Computed values

[HSE06@PBE] Hf3S4Se2 in Cm, two-dimensional (2D) nanosheet, 2L: electron affinity χ = 4.76 eV
[LDA] ordered In0.5Al0.5N (010) in Pmc2_1, 5.8 Å slab: electron affinity χ = 4.39 eV
[r²SCAN] CdHgZn2S4 (11-20) in P3m1, 5.9 Å slab: electron affinity χ = 3.81 eV
[GGA-PBEsol] Zn3S2Se in Imm2, (100) surface, 9.6 Å film: electron affinity χ = 3.71 eV
[LDA] SnHfO3 in R-3, two-dimensional (2D) nanosheet, layer count 1: electron affinity χ = 2.32 eV
[GGA-PBEsol] TaVO5 (010) in P2_1/m, 5.6 Å slab: electron affinity χ = 4.89 eV
[r²SCAN] WSSe in P-3m1, sheet, 1 layer (remark: doubtful): electron affinity χ = 3.31 eV
[r²SCAN] AgO4I (100) in I-42m, 10.4 Å slab: electron affinity χ = 6.30 eV
[PBE+D3(BJ)] As4S3Se3 in Cm, sheet, 2 layers (remark: doubtful): electron affinity χ = 4.48 eV
[optB88-vdW] PtBiTe in P213, (001) surface, 6.8 Å film: electron affinity χ = 4.30 eV
[HSE06@PBE] LiBO2 in P21/c, (010) surface, 6.6 Å film: electron affinity χ = 0.89 eV
[HSE] CuPt-ordered In2SbAs in R3m, (11-20) surface, 6.7 Å film: electron affinity χ = 4.33 eV
[optB86b-vdW] Ge2N2O in Cmc21, (110) surface, 19.7 Å film: electron affinity χ = 4.50 eV
[GGA-PBEsol] BiInSe2Te in R3m, two-dimensional (2D) nanosheet, layer count 1 (remark: doubtful): electron affinity χ = 4.89 eV
[PBE+D3(BJ)] beta-GaSe in P63/mmc, sheet, 2 layers: electron affinity χ = 3.97 eV [lab value: GaSe (phase not stated): electron affinity 3.35 eV]
[GGA-PBE] KTlI2 (110) in P4/mmm, 12.2 Å slab: electron affinity χ = 2.65 eV
[rVV10] α-GeSe in Pnma, sheet, 2 layers: electron affinity χ = 3.73 eV [lab value: GeSe (Pnma): electron affinity 4.27 eV (ionisation energy less the band gap)]
[GGA-PBEsol] Zn2Ti3O8 (0001) in R-3m, 9.4 Å slab: electron affinity χ = 4.31 eV
[HSE] zinc-blende ZnS (110) in F-43m, 9.5 Å slab: electron affinity χ = 3.07 eV [lab value: electron affinity 3.8 eV ((110) face, photoemission ionisation energy minus band gap)]
[r²SCAN] ordered Sn0.5Ge0.5S in Pmc2_1, two-dimensional (2D) nanosheet, 4L (remark: doubtful): electron affinity χ = 3.10 eV
[PBE0@PBE] In2GaN3 (100) in Cmc2_1, 15.6 Å slab: electron affinity χ = 4.43 eV
[HSE] YNbO4 (yttrium niobate) in P2/c, (010) surface plane, 10.8 Å slab: electron affinity χ = 3.36 eV
[r2SCAN+rVV10] InGaSe3 in R3m, sheet, 1 layer (remark: doubtful): electron affinity χ = 5.70 eV
[PBE+rVV10L] W2MoS3Se3, sheet (remark: doubtful): electron affinity χ = 3.58 eV